DFT results

Q: What does PBEsol give for a (001) slab of ordered Ge$_{0.4}$Si$_{0.6}$ [C2/c, monoclinic] (9.3 Å film, hydrogen-capped)?
A: The calculated band-gap energy is 1.27 eV.

Q: What does HSE06 give for a (100) slab of Ge$_{2}$IrLaMg [I$\bar{4}$m2, tetragonal] (12.5 Å film)?
A: The calculated band-gap energy is 0.00 eV.

Q: What does HSE06 give for a two-dimensional structure of OPb [Pnma, orthorhombic] (2 layers)?
A: The calculated band-gap energy is 2.97 eV.
In experiments on bulk OPb (P4/nmm), the band gap is 1.94 eV (300 K, optical absorption).

Task: estimate the HSEsol result for a (11$\bar{2}$0) slab of MgSSe$_{3}$Zn$_{3}$ [P3m1, trigonal] (7.9 Å film).
Answer: calculated band-gap energy 3.33 eV

Q: What does HSE06 give for IrLa$_{4}$Ru [Cmmm, orthorhombic]?
A: The calculated band-gap energy is 0.00 eV.

Task: estimate the PBEsol result for a (100) slab of CuFSSr [P4/nmm, tetragonal] (5.8 Å film).
Answer: calculated band-gap energy 0.78 eV
Measurements on bulk CuFSSr (P4/nmm) find a band gap of 3.1 eV.

Task: estimate the HSE06 result for a (110) slab of RuV$_{3}$ [Fm$\bar{3}$m, cubic] (8.4 Å film).
Answer: calculated band-gap energy 0.00 eV

Task: estimate the HSE06 result for FePt$_{2}$ [I4/mmm, tetragonal].
Answer: calculated band-gap energy 0.00 eV

Q: What does r2SCAN give for Ag2CuSn [Pmmn]?
A: The calculated band-gap energy is 0.00 eV.

Q: What does PBEsol give for a thin (11$\bar{2}$0)-oriented layer of As$_{2}$CuY$_{2}$ (about 8 Å thick (on the ordered crystal's own axes))?
A: The calculated band-gap energy is 0.00 eV.

Task: estimate the HSE06+D3 result for BiBrSe [P6$_{3}$mc, hexagonal].
Answer: calculated band-gap energy 1.95 eV
In the lab, BiBrSe (Pnma) shows an optical gap of 1.54 eV (light polarised E perpendicular to c).

Task: estimate the r²SCAN+SOC result for a (001) slab of AlAuS$_{2}$ [C2/c, monoclinic] (8.8 Å film).
Answer: calculated band-gap energy 2.17 eV

Q: What does PBEsol give for TaAuAg [P4/nmm]?
A: The calculated band-gap energy is 0.00 eV.

Q: What does MS-B86bl give for a sheet of Hf3TaSe8 [P2/m] (1 layer)?
A: The calculated band-gap energy is 0.00 eV.

Q: What does HSE06 give for MnSe [P63/mmc] (remark: not the ground state)?
A: The calculated band-gap energy is 0.00 eV.
When MnSe (NaCl type, Fm-3m) is measured, the band gap is 2.5 eV.

Task: estimate the EV93 result for a (101) slab of FSe$_{2}$SrY [P4/nmm, tetragonal] (7.8 Å film).
Answer: calculated band-gap energy 1.59 eV

Task: estimate the HSE06 result for Co$_{2}$NiPt [I4/mmm, tetragonal].
Answer: calculated band-gap energy 0.00 eV

Q: What does HSEsol+SOC give for a two-dimensional structure of Se$_{2}$Ta [Cmce, orthorhombic] (2 layers)?
A: The calculated band-gap energy is 0.00 eV.
Experiment gives bulk Se2Ta (phase not stated) a band gap of 0 eV (a metal, no gap).

Q: What does LDA give for a (10$\bar{1}$0) slab of Au$_{2}$Ga$_{2}$MgSr [P$\bar{3}$m1, trigonal] (3.9 Å film)?
A: The calculated band-gap energy is 0.00 eV.

Q: What does rMS-RPBEl give for AgSb$_{3}$ [R$\bar{3}$m, rhombohedral]?
A: The calculated band-gap energy is 0.00 eV.

Task: estimate the HSE06 result for a (100) slab of CdHg$_{4}$S$_{2}$Se$_{3}$ [Imm2, orthorhombic] (8.5 Å film).
Answer: calculated band-gap energy 1.50 eV

Q: What does HSE06 give for a (11$\bar{2}$0) slab of Mg$_{2}$NiO$_{3}$ [P$\bar{3}$m1, trigonal] (4.5 Å film) (remark: doubtful: the run may have ended in a false, metastable or unconverged electronic or spin state)?
A: The calculated band-gap energy is 0.68 eV.

Task: estimate the HSE06 result for a (110) film of MnFe2PdNi2 (about 7 Å thick).
Answer: calculated band-gap energy 0.00 eV

Task: estimate the HSE06+D3 result for a two-dimensional structure of Ga$_{2}$In$_{6}$Se$_{7}$Te [Cm, monoclinic] (1 layer).
Answer: calculated band-gap energy 2.34 eV

Q: What does N12 give for a thin (100)-oriented layer of Mo$_{6}$Ta$_{2}$W (about 12 Å thick (on the ordered crystal's own axes))?
A: The calculated band-gap energy is 0.00 eV.

Q: What does r²SCAN-L give for Ag$_{3}$CuS$_{8}$Sn$_{2}$Zn$_{2}$ [P1, triclinic]?
A: The calculated band-gap energy is 0.19 eV.

Task: estimate the HSE06 result for a (11$\bar{2}$0) slab of AuH$_{2}$Li [R$\bar{3}$m, rhombohedral] (11.0 Å film) (remark: doubtful: the k-points may have missed a band edge, or a crossing of bands).
Answer: calculated band-gap energy 1.60 eV

Q: What does HSE06 give for a (010) slab of ordered NaCl$_{0.8}$Br$_{0.2}$ [C2/m, monoclinic] (8.0 Å film)?
A: The calculated band-gap energy is 5.28 eV.

Q: What does HSE06 give for Y2Ni2Se [R-3m]?
A: The calculated band-gap energy is 0.00 eV.

Task: estimate the HISS result for the (100) surface of Ti4CO5 [C2/m] (18.3 Å film).
Answer: calculated band-gap energy 0.00 eV

Task: estimate the HSE06 result for a (110) slab of rock-salt AmP (6.0 Å film).
Answer: calculated band-gap energy 0.00 eV

Task: estimate the HSE06 result for a thin (100)-oriented layer of ScSnSr (about 7 Å thick (on the ordered crystal's own axes), with Zr for the outermost Sc).
Answer: calculated band-gap energy 0.00 eV